Computed values

At the HSE06 level, YLuAg2Te4 [P-3m1] (superlattice with 1/1 periodicity) shows a density of 7.194 g/cm³, a mean distance to the nearest neighbour of 3.049 Å, a lattice constant a of 4.331 Å, a lattice constant c of 14.07 Å, a mean distance from Lu to its 6 nearest neighbours of 3.048 Å and a mean distance from Y to its 6 nearest neighbours of 3.079 Å.
At the PBEsol+DMFT level, Lu2NiIrAl4 [Amm2] (superlattice with 1/1 periodicity) shows a largest lasting moment of a d shell in the paramagnet of 0.024 μB, a largest instantaneous moment of a d shell of 0.980 μB and a mass enhancement of the quasiparticles of 1.024.
At the PBEsol level, Sr2Mg2BiSb [I4mm] (superlattice with 1/1 periodicity) shows a formation energy of -0.7 eV/atom.
According to PBEsol, OsRuAl4 [P21/c] (2 + 2 superlattice) has a bulk modulus of 182 GPa.
According to r²SCAN, Li2LaBiSe4 [P2/m] has a formation energy of -1.4 eV/atom.
According to OFR2, CsKTl2Pb2 [P4mm] (remark: doubtful: it includes the strain energy of another functional's geometry) has a formation energy of -0.2 eV/atom.
Experiment gives AgInSe2 (I-42d) a volume of 27.27 Å³/atom (diffraction). At the PET-OMat-S (machine-learned potential) level, AgInSe2 (silver indium diselenide) [Pmn2_1] shows a volume of 29 Å³/atom.
According to HSE06, Pd6CuAuIn2 [C2] (superlattice with 1/1 periodicity) has a volume of 16 Å³/atom.
According to HSE06, Ir3PtCoNi [Pc] (superlattice with 2/2 periodicity) (remark: doubtful: the cells may be in different spin or electronic states, so their differences needn't come from the stated change) has a net magnetic moment of 0.6 μB/atom.
According to HSE06, SrYO2Br [I4mm] has a formation energy of -3.0 eV/atom.
At the PBEsol level, Pd3Sn [Pmmn] shows a formation energy of -0.5 eV/atom.
In the lab, SrO (Fm-3m) shows a Poisson's ratio of 0.21 and a transverse speed of sound of 3.43 km/s (300 K, Hill average of single-crystal elastic constants). In the lab, SrO (rock salt, Fm-3m) shows a longitudinal speed of sound of 5.771 km/s (single crystal, 298 K, Hill average from single-crystal constants, ultrasonic pulse) and a Debye temperature of 438.5 K (296 K, from elastic constants, Hill average of single-crystal elastic constants, ultrasonic pulse). At the LDA level, SrO (strontia) [P6_3/mmc] shows an elastic constant C44 of 45.35 GPa, a Poisson's ratio (Hill average) of 0.277, a longitudinal speed of sound in a polycrystal of 5.645 km/s, a transverse speed of sound in a polycrystal of 3.137 km/s and an elastic Debye temperature of 412.1 K.
According to mBEEF, Cr2C (dichromium carbide) [I4/mcm] has a computed band gap of 0.0 eV.
According to r²SCAN, W2IrRh [Pmma] (superlattice with 1/1 periodicity) has a density of 18.56 g/cm³, a mean distance to the nearest neighbour of 2.715 Å, a lattice constant a of 4.450 Å, a lattice constant b of 5.523 Å, a lattice constant c of 4.827 Å and a mean distance from Ir to its 12 nearest neighbours of 2.759 Å.
According to HISS, LaAuAlGa2 [Imm2] has a volume of 20 Å³/atom.
At the LDA level, BaSrZn2Si2 [P4mm] (remark: doubtful: it includes the strain energy of another functional's geometry) shows a formation energy of -0.4 eV/atom.
According to PET-MAD-S 1.6 (machine-learned potential), Pt2Ag5Au5 [Pmmm] (superlattice with 1/1 periodicity) has a formation energy of 0.0 eV/atom.
According to MACE-MPA-0 (machine-learned potential), MnSnNi6 [P4/mmm] (superlattice with 1/1 periodicity) has a volume of 12 Å³/atom.
At the r²SCAN level, Ti3Nb3Si2 [Pmm2] (superlattice with 1/1 periodicity) shows a mean distance from Nb to its 12 nearest neighbours of 2.859 Å.
At the MACE-MPA-0 (machine-learned potential) level, BiNbO4 (bismuth niobate) [P2/c] shows a shear modulus (Hill average) of 48.06 GPa, a Young's modulus (Hill average) of 126.6 GPa, a highest zone-centre vibration of the computed cell of 715.9 cm⁻¹, a Poisson's ratio (Hill average) of 0.317, a longitudinal speed of sound in a polycrystal of 4.916 km/s and a transverse speed of sound in a polycrystal of 2.543 km/s.
At the LDA level, IrCoSi [P4/nmm] shows a density of states within about 0.4 eV of the Fermi level of 1.147 states/eV per atom.
According to LDA, InSnCu2 [P-3m1] (superlattice with 4/4 periodicity) has a computed band gap of 0.0 eV.
At the HSE06 level, CsRb3Pt2Bi2Sb2 [Amm2] (superlattice with 1/1 periodicity) shows a density of 6.236 g/cm³, a mean distance to the nearest neighbour of 3.044 Å, a lattice constant a of 6.962 Å, a lattice constant b of 7.577 Å, a lattice constant c of 14.55 Å and a mean distance from Bi to its 3 nearest neighbours of 2.820 Å.
According to BEEF-vdW, HfZrAl3 [C2] (4 + 4 superlattice) has a volume of 18 Å³/atom.